Cs2InF5 in P4/mmm, neutral V_{F} center (5-fold site), 32-site supercell, all Δμ = 0 relative to the elemental phases | r2SCAN | defect formation energy 5.23 eV
In3Ga2As2Sb3 in I-4m2, (100)-oriented surface, 8.7 Å thick layer | SOGGA | ionization potential 4.43 eV
Ca2Cu3ZnGe4 in P-4m2, neutral V_{Ge} center (site 3 of 3), 30-site supercell, all Δμ = 0 relative to the elemental phases | PET-OMat-S (machine-learned potential) | defect formation energy 1.62 eV
TiCu2 in Cmcm, (100) surface, 7.9 Å film | r2SCAN+D3(BJ)-ATM | surface energy 2.58 J/m²
SrCu2O2 in I41/amd, Zr substituting for Sr, 1 in 6 | DD-r2SCANH | calculated widest gap near the Fermi level 1.465 eV | calculated gap between filled and empty levels 1.465 eV [measured: undoped SrCu2O2 (I41/amd): band gap = 3.34 eV (polycrystal, spectroscopic ellipsometry)]
Sr2Cu3Al6, (10-10)-oriented slab, roughly 13 angstroms thick, using the ordered phase's crystallographic axes | r2SCAN | density of states within about 0.2 eV of the Fermi level 0.336 states/eV per atom
Li4Ba3Bi4 in C2/m, neutral Li_{i} center, 33-site supercell, all Δμ = 0 relative to the elemental phases | r2SCAN+SOC (remark: doubtful: it includes the strain energy of another functional's geometry) | defect formation energy 0.18 eV
Ir8Rh in I4/mmm, (100)-oriented surface, 12.2 Å thick layer | r2SCAN | density of states within about 0.2 eV of the Fermi level 1.208 states/eV per atom
NiAgCu2 in R-3m, (11-20)-oriented surface, 7.9 Å thick layer | PBEsol | mean distance to the nearest neighbour 2.438 Å | distance between the film's outermost nuclei 7.109 Å | shortest distance between two atoms 2.293 Å
Ba2MgP2 in Cmc21 | HSE06 | calculated widest gap near the Fermi level 1.606 eV | calculated gap between filled and empty levels 1.606 eV
Ba3CrN3 in P63/m, (0001)-oriented surface, 13.5 Å thick layer | r2SCAN | surface energy 0.61 J/m²
Zr2I5Cl in Amm2, Te_{I} center (site 2 of 3), with 5% tellurium | CAM-B3LYP | largest spin moment on one atom 0.233 μB